When the (001) LiFeSn₂O₆ surface (#15) (5.5 Å thick) is calculated with r²SCAN+rVV10 (remark: not the ground state; doubtful: the result may have an error that comes from the set-up or the analysis), the maximum site-projected spin moment is 3.862 μB.
When the (100) LaPdSb₂ surface (#129) (4.5 Å thick) is calculated with HISS+SOC (remark: doubtful), the DOS within ~0.2 eV of EF is 0.346 states/eV per atom.
We ran r²SCAN on RuIn₃ (#136) and found that its lattice parameter along the a axis is 7.022 Å, its c lattice constant is 7.298 Å, its density is 8.224 g/cm3, its average nearest-neighbor distance ⟨dNN⟩ is 2.669 Å and its shortest nearest-neighbor distance is 2.652 Å. Measurements on it find a = 6.995, c = 7.236 Å (powder X-ray diffraction).
We ran r²SCAN on As substituting for Ge (site 1 of 3) in SiGe (#187) (sublattice concentration 1/24) and found that its substitution energy is 0.44 eV.
When the (11-20) BaLaPd₂P₂ surface (#164) (10.5 Å thick) is calculated with HSE, the work function φ is 3.48 eV.
When Ti₄SiC₂As (#187) is calculated with GGA-PBEsol, the C33 is 301.7 GPa, the C44 is 155.1 GPa, the νH is 0.270, the aggregate compressional wave velocity VP is 7.693 km/s, the S-wave velocity of the polycrystalline material is 4.321 km/s and the θD from the mean sound velocity is 612.2 K.
When MoNi₂Si₃ (#26) is calculated with r²SCAN+rVV10, the DOS within ~0.4 eV of EF is 0.236 states/eV per atom.
We ran r²SCAN on YPdZn (#189) and found that its DOS within ~0.4 eV of EF is 0.627 states/eV per atom.
We ran GGA-PBEsol on Br substituting for S (site 2 of 3) in Ag2CdGeS4 (Pmn21) (1 in 16) and found that its substitution energy is 0.66 eV.
We ran PET-OMat-S (machine-learned potential) on SrMo15 (R-3m) (close pair) and found that its defect–defect interaction energy (negative if attractive) is -0.792 eV.
We ran r²SCAN on the (11-20) surface of Co2AgCu (R-3m) (7.7 Å film) and found that its total magnetic moment per atom is 0.95 Bohr magnetons per atom.
When a 2D sheet of CuF₃ is calculated with GGA-PBEsol, the electron affinity is 8.48 eV.
We ran HSE on a (100) film of CuBiO3 (about 10 Å thick (on the ordered crystal's own axes), with P for the outermost Bi) and found that its total magnetic moment per atom is 0.13 Bohr magnetons per atom.
When the neutral S vacancy in a sheet of WSTe (36 atoms/cell) is calculated with GGA-PBEsol, the calculated largest energy gap near the Fermi level is 0.962 eV and the calculated energy gap between occupied and unoccupied states is 0.962 eV.
When Cl substituting for S (site 5 of 5) in Cd4Zn4S5Te3 (P3m1) (1 in 15) is calculated with GGA-PBEsol, the substitution energy is 0.61 eV.
We ran GGA-PBEsol on Rh₃Zn₂Sb (#164) (remark: without LO-TO splitting) and found that its maximum zone-center phonon frequency (no LO-TO splitting) is 205 cm⁻¹.
When a 2D sheet of ScHCl (#166) (thickness of 3 layers) is calculated with N12, the work function φ is 3.83 eV.
We ran HSE on the neutral Y vacancy (6-fold site) in Y₈Si₃Te₃Se (#166) (30 atoms/cell) and found that its DOS within ~0.4 eV of EF is 0.321 states/eV per atom.
We ran DFT-LDA on the neutral Se vacancy (site 1 of 5) in Cd₈S₃Se₅ (#156) (48-atom host supercell, chemical potentials taken from the elemental phases) (remark: doubtful: it includes the strain energy of another functional's geometry) and found that its ΔEf is 3.21 eV.
When Bi substituting for Si in Ni₆SiSb (#123) (sublattice concentration 1/4) is calculated with HSE, the substitution energy is 2.51 eV.
We ran DD-RSH-CAM on a neutral Br vacancy (6-fold site) in K4GaBr5 (I4) (30-atom cell) and found that its calculated largest energy gap near the Fermi level is 2.901 eV, its calculated energy gap between occupied and unoccupied states is 2.488 eV, its net magnetic moment of the simulation cell (spin only) is 1 μB and its maximum site-projected spin moment is 0.257 μB.
When the neutral Os vacancy in OsClBr₃ (#9) (30-atom host supercell, chemical potentials taken from the elemental phases) is calculated with HSE (remark: doubtful: it includes the strain energy of another functional's geometry), the ΔEf is 1.64 eV.
When Cs₂RbFeF₆ (#225) is calculated with HSE, the cell volume per atom is 20.1 Å³ per atom.
We ran HSE on Ba₂MgS₂Br₂ (#69) and found that its cell volume per atom is 29.3 Å³ per atom.
We ran r²SCAN on Pd3C (R-3c) and found that its DOS within ~0.4 eV of EF is 0.385 states/eV per atom.
When Ta substituting for Sr in SrLaCu2As2 (P-3m1) (1 in 4) is calculated with HSE, the substitution energy is 4.92 eV.
When the neutral Ru vacancy in Cs₂RuCl₂Br₄ (#139) (36 atoms/cell) is calculated with GGA-PBEsol, the DOS within ~0.4 eV of EF is 0.514 states/eV per atom, the spin polarization near the Fermi level is -61.97 %, the net magnetic moment of the simulation cell (spin only) is 6 μB and the maximum site-projected spin moment is 1.311 μB.
We ran r²SCAN+rVV10 on a 2D sheet of HfTiS₂Se₂ (#6) (thickness of 2 layers) and found that its ionization potential (IP) is 5.87 eV.
When HgZn2Te3 (P3m1) is calculated with r²SCAN, the CBM effective mass is 0.06 m_0.
We ran GGA-PBEsol on MoWFe₄Pt₆ (#139) and found that its cell volume per atom is 14.0 Å³ per atom.
When Fe3Co4 (I4/mmm) is calculated with MACE-MPA-0 (machine-learned potential), the ΔEf is -0.03 eV per atom.
When Hf₃RuZn₂ (#123) is calculated with MACE-MPA-0 (machine-learned potential), the lowest optical phonon frequency at Γ (imaginary shown as negative) is 54.88 cm⁻¹.